| Compound | Space group | Case | Functional | Result | observed |
|---|---|---|---|---|---|
| Ti4CN3 | Pm-3m | at 7.5 GPa | BLYP | V/N 9.8 Å³/atom | - |
| ordered Mg$_{2}$Sn$_{0.5}$Si$_{0.5}$O$_{4}$ | P3m1 | at the lattice parameters of Mg$_{4}$GeSiO$_{8}$ | HSE | computed energy band gap 5.02 eV | - |
| ordered In$_{0.75}$Al$_{0.25}$N | Pm | - | r²SCAN | polycrystalline longitudinal sound velocity 6.260 km s⁻¹; aggregate shear-wave velocity V$_{S}$ 3.307 km s⁻¹; Debye temperature derived from elastic moduli 455.1 K | - |
| Cu2InAlO4 | P2/m | - | r²SCAN | m$_{e}$* 0.57 m0 | - |
| PbSnS$_{2}$ | Imma | - | GGA-PBEsol | density 6.562 g cm⁻³; average nearest-neighbor distance 2.893 angstrom; lattice parameter a 8.231 angstrom; unit-cell edge length b 11.64 angstrom; lattice parameter c 8.237 angstrom | PbSnS2 (teallite, Pnma): density = 6.501 g/cm³ |
| rock-salt TaC | Fm$\bar{3}$m | - | GGA-PBEsol | K$_{0}$ 351 GPa | bulk modulus = 344 GPa (room-temperature experiment of Brown et al. 1966) |
| GeSiCSn | Cm | +0.75% (001) biaxial strain | GGA-PBEsol | density of states within about 0.2 eV of the Fermi energy 0.304 states/eV per atom | - |
| Zr$_{6}$Ni$_{16}$Ga$_{6}$Ge | Fm$\bar{3}$m | - | GGA-PBE | formation enthalpy -0.55 eV per atom | - |
| LiNbO3-type ZnSnO$_{3}$ | - | [11$\bar{2}$0] axis strained uniaxially by -2% | GGA-PBEsol | lattice parameter a 5.290 angstrom; lattice parameter c 14.12 angstrom; density 6.855 g cm⁻³; average nearest-neighbor distance 2.000 angstrom; shortest Sn–neighbor distance in the first coordination shell 2.035 angstrom; longest Sn bond length in the first coordination shell 2.124 angstrom | unstrained ZnSnO3 (R3c): a = 5.262, c = 14.003 Å (powder) |
| YLaSi2O7 | C2 | - | GGA-PBEsol | K$_{0}$ 128 GPa | - |
| ZrTaNbN$_{3}$ | Imm2 | -1.2% (001) biaxial strain | r²SCAN | density of states within about 0.2 eV of the Fermi energy 0.305 states/eV per atom; E$_{strained}$ − E$_{unstrained}$ 5.319 meV atom⁻¹; direction-averaged in-plane stress σ$_{ip}$ (positive for tension) -6.300 GPa | - |
| Cd3Hg3SSe5 | P3m1 | - | GGA-PBEsol | V/N 28.1 Å³/atom | - |